When IrF3 (R-3c) is measured, the formation enthalpy is -1013 kJ/mol for Ir2F6, or -1.312 eV/atom (0 K). Calculations on IrF3 (space group R-3c) with DFT (r2SCAN) yield a ΔEf of -1.5 eV per atom.